Computed values

AcLaTl2Te3Se (No. 12), 42% unlike-species pairs, Cm ordering | HSE06 hybrid DFT | volume: 38.2 Å³ per atom
TaPd6Bi (No. 123) | HSE06 hybrid DFT | computed band gap: 0.00 eV
CdZnSe2 (Pmc21) | revPBE0 | computed band gap: 2.59 eV; vs measured: CdZnSe2 (alloy, F-43m): band gap = 2.1 eV (experimental value quoted from Adachi's 2009 compilation)
MoTlF6 (No. 225) | r²SCAN-L | magnetic moment: 0.12 μB per atom
TiAg5 (Cmmm), on the lattice of MnAg5 | HSE06 hybrid DFT | computed band gap: 0.00 eV
C4F6 (No. 166), (0001) plane strained biaxially by +3% | r²SCAN+D3(BJ) | energy relative to the unstrained cell: 1.062 meV/atom | mean in-plane stress, positive in tension: 0.374 GPa
NbAg (No. 129) | SCAN | volume: 17.9 Å³ per atom
TiOsFeAl (No. 216) | OFR2 | density of states within about 0.2 eV of the Fermi level: 0.782 states/eV per atom | mean Fermi velocity: 2.667 10⁵ m/s | spin polarisation near the Fermi level: -64.56 % | largest spin moment on one atom: 0.949 μB
RhCo3Ni2Ga6 (No. 139) | r2SCAN meta-GGA (remark: doubtful) | volume: 12.2 Å³ per atom
Ta3Cr4 (No. 139) | HSE06 hybrid DFT | volume: 14.1 Å³ per atom
TeAsCl (No. 156) | MACE-MPA-0+D3(BJ) (machine-learned potential) | shear modulus (Hill average): 11.88 GPa | Young's modulus (Hill average): 30.51 GPa | elastic constant C11: 59.91 GPa | elastic constant C12: 22.86 GPa | elastic constant C13: 9.02 GPa | elastic constant C33: 29.07 GPa
MgZnO2 (P3m1), -3% uniaxial strain along [11-20] | HSE06 hybrid DFT | computed band gap: 3.45 eV; vs measured: Mg0.5Zn0.5O (alloy): band gap = 4.5 eV (film)